Computed values

[HSE06 hybrid DFT] barium carbonate [Ama2, No. 40]: mean atomic volume = 16.7 Å^3/atom; vs lab value: BaCO3 (Pnma): volume = 15.23 Å³/atom (298 K, diffraction)